Calculations on Y6WO12 (R-3) (+1.2% uniaxial strain along [0001]) with PET-MAD-S 1.6 (machine-learned potential) yield a V/N of 13.6 Å³ per atom. As measured, unstrained Y6WO12 (R-3) has a volume of 13.45 Å³/atom (diffraction).

With PBEsol, we obtain for monoclinic HfTiMo2N4 (P2/m, No. 10) an average distance from the Ti site to its 6 nearest neighbors of 2.158 Å.